DFT results

Q: What does HSE give for TlGeBr₃ [Pna2₁]?
A: The calculated least direct gap is 2.60 eV.

Q: What does GGA-PBE give for Ni₅Al₃Si₂ [R3̄m]?
A: The volume is 11.6 Å³ per atom.

Q: What does r2SCAN+U give for Mn₃Al₈O₁₈ [R3̄]?
A: The bulk modulus is 251 GPa.

Q: What does r2SCAN+U give for sodium ferrite [I4̄m2]?
A: The net magnetic moment is 0.00 μB per atom.
In experiments on NaFeO2 (R-3m), the saturation moment per atom is 1.25 μB (in a saturating field, pulsed-field magnetization to 25 T).

Q: What does HSE give for chalcopyrite copper indium diselenide?
A: The calculated band gap is 0.75 eV.
Measurements on it find a band gap of 1.01 eV (tetragonal, direct).

Q: What does r2SCAN+rVV10 give for Ga(SO₄)F [Cm]?
A: The bulk modulus is 53 GPa.

Q: What does r2SCAN+rVV10 give for RbGdS₂ [R3̄m]?
A: The density is 4.62 g/cm³, the energy above competing phases is -184 meV/atom and the cohesive energy is 4.96 eV/atom.

Task: estimate the r²SCAN result for Cu₂Sc₃F₁₅ [P2/m].
Answer: formation energy -3.18 eV per atom

Q: What does r2SCANh give for SrZnOS [P63mc]?
A: The calculated band gap is 3.83 eV.

Q: What does r2SCAN+rVV10 give for LiBa₂O₂Br [I4/mmm]?
A: The calculated least direct gap is 3.28 eV.

Q: What does r²SCAN give for AgPbBiFe2S6 [Imm2]?
A: The net magnetic moment is 0.00 μB per atom.

Q: What does rev-vdW-DF2 give for Tl₂ZrBr₆ [P4/mnc]?
A: The energy to give off solid Br is 1.71 eV per Br atom.